Computed values

TPSS gives Sc6AsP2S3 (No. 12) a computed Eg of 0.00 eV.

BEEF-vdW gives MoTaSe4 (P-6m2) a computed Eg of 0.00 eV.

DFT-PBEsol predicts that Si2C3 (No. 119) (at 10 gigapascals) has a computed Eg of 0.91 eV.

DFT-HSE06 gives wurtzite-derived Mg2PN3 a computed Eg of 5.10 eV. As measured, it has a band gap of 5.0 eV (powder, diffuse reflectance).